Computed values

Formula  Symmetry  Case  Method  Result  experimental value
orthorhombic TaNb₂N₃  Pmn2₁, No. 31  -1.6% equibiaxial strain in (001)  r²SCAN  cell length a 2.901 Å; b 8.505 Å; cell parameter along the c axis 5.155 Å; mass density 10.67 g/cm^3; ⟨d_NN⟩ 2.202 Å; shortest Nb nearest-neighbour distance 2.205 Å  -
clinocervantite (diantimony tetroxide)  -  -  GGA-PBEsol  cell length a 12.04 Å; b 4.855 Å; cell parameter along the c axis 5.392 Å; mass density 6.699 g/cm^3; ⟨d_NN⟩ 2.000 Å; lattice angle β of the conventional cell 104.7 deg  a = 12.057, b = 4.835, c = 5.384 Å (single crystal, single-crystal X-ray diffraction, on the paper's own axes); SbO2 (cervantite, Pna21): density = 6.641 g/cm³ (calculated from X-ray cell)
orthorhombic iron(II) selenide (FeSe)  Cmme, No. 67  uniaxially strained by -1.5% along [010]  rev-vdW-DF2  cell length a 5.087 Å; b 5.102 Å; cell parameter along the c axis 5.607 Å; mass density 6.154 g/cm^3; ⟨d_NN⟩ 2.329 Å; shortest Fe nearest-neighbour distance 2.329 Å  FeSe (Cmme): a = 5.309, b = 5.331, c = 5.487 Å (50 K, neutron powder diffraction, on the paper's own axes); unstrained FeSe (P4/nmm): density = 6.7 g/cm³ (300 K)
hexagonal potassium antimonide  -  -  r²SCAN  cell length a 6.076 Å; cell parameter along the c axis 10.77 Å; mass density 2.305 g/cm^3; ⟨d_NN⟩ 3.546 Å; shortest Sb nearest-neighbour distance 3.508 Å; maximum distance from Sb to its first-shell neighbors 3.944 Å  a = 6.03, c = 10.69 Å (α), density = 2.36 g/cm³ (hexagonal, X-ray density)
trigonal TiCoNiSi₆  P3m1, No. 156  uniaxially strained by -1% along [112̄0]  GGA-PBE  cell length a 3.697 Å; cell parameter along the c axis 10.87 Å; mass density 4.344 g/cm^3; ⟨d_NN⟩ 2.335 Å; shortest Ti nearest-neighbour distance 2.608 Å; maximum distance from Ti to its first-shell neighbors 2.846 Å  -
trigonal NiTeSe  P3m1, No. 156  uniaxially strained by +1% along [0001]  GGA-PBEsol  cell length a 3.688 Å; cell parameter along the c axis 4.954 Å; mass density 7.547 g/cm^3; ⟨d_NN⟩ 2.456 Å; shortest Se nearest-neighbour distance 2.420 Å; maximum distance from Se to its first-shell neighbors 2.420 Å  unstrained NiTeSe (kitkaite, P-3m1): density = 7.19 g/cm³ (from lattice constants, X-ray)
tetragonal LaLuN₂  P4/mmm, No. 123  -  DFT-LDA  cell length a 3.513 Å; cell parameter along the c axis 4.978 Å; mass density 9.242 g/cm^3; ⟨d_NN⟩ 2.484 Å  -
rutile germania  -  -3% equibiaxial strain in (001)  GGA-PBE  cell length a 4.352 Å; cell parameter along the c axis 2.968 Å; mass density 6.183 g/cm^3; ⟨d_NN⟩ 1.878 Å; shortest Ge nearest-neighbour distance 1.878 Å; maximum distance from Ge to its first-shell neighbors 1.908 Å  unstrained GeO2 (P42/mnm): a = 4.396 Å (298 K, X-ray powder diffraction); unstrained GeO2 (tetragonal, P42/mnm): density = 6.24 g/cm³
hexagonal GeSiC₂  P6̄m2, No. 187  P = 6 GPa  rev-vdW-DF2  cell length a 3.147 Å; cell parameter along the c axis 6.130 Å; mass density 3.939 g/cm^3; ⟨d_NN⟩ 1.817 Å; shortest Ge nearest-neighbour distance 1.817 Å; maximum distance from Ge to its first-shell neighbors 1.817 Å  -
tetragonal WSi2  I4/mmm  -  GGA-PBE  cell length a 3.229 Å; cell parameter along the c axis 7.869 Å; mass density 9.714 g/cm^3; ⟨d_NN⟩ 2.613 Å; shortest Si nearest-neighbour distance 2.606 Å; maximum distance from Si to its first-shell neighbors 2.642 Å  a = 3.213, c = 7.887 Å (C11b), density = 9.88 g/cm³ (tetragonal MoSi2 type)
GaAlN2  P3m1  -0.5% uniaxial strain along [1-100]  GGA-PBEsol  cell length a 3.136 Å; cell parameter along the c axis 5.100 Å; mass density 4.753 g/cm^3; ⟨d_NN⟩ 1.907 Å; shortest Ga nearest-neighbour distance 1.930 Å; maximum distance from Ga to its first-shell neighbors 1.959 Å  -
tetragonal InNaO  P4/mmm, No. 123  -0.75% equibiaxial strain in (001)  GGA-PBE  cell length a 3.391 Å; cell parameter along the c axis 4.517 Å; mass density 4.917 g/cm^3; ⟨d_NN⟩ 2.305 Å; shortest O nearest-neighbour distance 2.259 Å; maximum distance from O to its first-shell neighbors 2.398 Å  -